First-principles data

crystal & space group & system & functional & volume [Å³ per atom] & observed \\
\hline
La2Pt3Pd3 & P-4m2 & -2% biaxial strain in the (100) plane & PET-OMAD-S (machine-learned potential) & 17.8 & - \\
MgZnO2 & P-4m2 & -1.5% biaxial strain in the (001) plane & PBE & 12.2 & - \\
Pb2NbTiO6 & R3m & - & r2SCAN & 12.9 & - \\
CdI2-type TiTe2 & - & - & PBE & 29.6 & volume 26.76 Å³/atom (diffraction) \\
ordered Si2.75Ge0.25N4 & P1 & -1% uniaxial deformation along [001] & r2SCAN & 10.5 & - \\
CoCu & R-3m & - & PBE & 11.5 & - \\
LuYIn2O6 & Imm2 & - & r2SCAN+D3(BJ) & 13.1 & - \\
Li2TaPO6 & R-3 & - & PBE & 9.1 & - \\